* CaF2-type Ga₂Pt: DFT (PBEsol) C44 29.09 GPa, intraband plasma frequency ωp (isotropic average) 8.247 eV, ρ × λ (directional average) 8.103 10⁻¹⁶ Ω m², ν_VRH 0.417, vL (polycrystal) 3.863 km s⁻¹, transverse wave speed cT in a polycrystalline solid 1.459 km s⁻¹
* scheelite-type MoCaO₄ in I4₁/a, no. 88: PET-OMAD-S (machine-learned potential) C44 33.10 GPa, ν_VRH 0.310, vL (polycrystal) 5.435 km s⁻¹, transverse wave speed cT in a polycrystalline solid 2.851 km s⁻¹, θD from the mean sound velocity 406.3 K; vs experiment: C44 36.9 GPa (tetragonal 4/m, single crystal), Poisson's ratio 0.291 (293 K, Hill average from single-crystal elastic constants), longitudinal speed of sound 5.601 km/s (tetragonal, single crystal, 298 K, Hill average of single-crystal constants, adiabatic, ultrasonic pulse), transverse speed of sound 3.06 km/s (293 K, Hill average from single-crystal elastic constants), Debye temperature 432.8 K (298 K, from elastic constants, Hill average from single-crystal elastic constants, ultrasonic pulse)
* monoclinic B₄PN₃ in Cm, no. 8: DFT (PBEsol) B0 285 GPa
* Y4SbP3 in Pm-3m: DFT (PBEsol) ρ 4.988 g/cm^3, ⟨dNN⟩ 2.874 Å, length of lattice vector a 5.747 Å, average nearest-neighbor distance around Sb (CN = 6) 2.874 Å, average nearest-neighbor distance around P (CN = 6) 2.874 Å
* 2H-GeC, at 3 GPa: WC calculated minimum direct band gap 2.901 eV
* Ge, (001)-plane biaxial strain: -0.75%: PW91 volume 24 Å³ per atom; vs experiment: unstrained Ge (Fd-3m): volume 22.63 Å³/atom (diffraction)
* CaO, uniaxial [111] strain of -0.8%: PBE0@PBE calculated minimum direct band gap 6.756 eV; vs experiment: unstrained CaO (Fm-3m): smallest direct gap 7.08 eV (assigned to Γ though others put the least direct gap at X, at an unstated temperature)
* Au in I4/mmm: r2SCAN meta-GGA basal-plane ρλ 8.538 10⁻¹⁶ Ω m², ρ × λ parallel to the c axis 8.588 10⁻¹⁶ Ω m²
* hexagonal Nb₂TaCN₂ in P-6m2, no. 187: DFT (PBEsol) (remark: without LO-TO splitting) ω_max(Γ) 675 cm⁻¹
* cubic ZrC, (001)-plane biaxial strain: -1.5%: DFT (PBEsol) lowest zone-center optical phonon frequency (negative if imaginary) 414.1 cm⁻¹, phonon-limited in-plane resistivity ρab at room temperature 13.48 μΩ-cm, ρc (phonon-limited, 300 K) 15.80 μΩ-cm, EPC constant λ 0.164, electron mean free path at room temperature 24.69 nm; vs experiment: unstrained ZrC (Fm-3m): resistivity 42 μΩ cm (298 K); unstrained ZrC (cubic (A1), Fm-3m): resistivity 42 μΩ cm
* perovskite MgKF₃ in Pm-3m, no. 221: GW (G0W0 from PBE) calculated minimum direct band gap 11.74 eV
* tetragonal MoTiC in I-4m2, no. 119: PET-OMAD-S (machine-learned potential) C44 75.10 GPa, ν_VRH 0.304, vL (polycrystal) 6.492 km s⁻¹, transverse wave speed cT in a polycrystalline solid 3.445 km s⁻¹, θD from the mean sound velocity 493.0 K
* CaF2-type CoSi₂, at 2 GPa: r2SCAN meta-GGA EPC constant λ 0.380, electron mean free path at room temperature 11.41 nm
* AlB2-type TaB₂, uniaxial [11-20] strain of -1.2%: DFT (PBEsol) calculated bandgap 0.0 eV; vs experiment: unstrained TaB2 (P6/mmm): band gap 0 eV (metallic, no gap)
* cubic AlN in F-43m, no. 216: DFT-LDA volume 10 Å³ per atom; vs experiment: AlN (P63mc): volume 10.43 Å³/atom (diffraction)
* tetragonal CaLi₂SiO₄ in I-42m, no. 121: DFT (PBEsol) E_form -2.8 eV atom⁻¹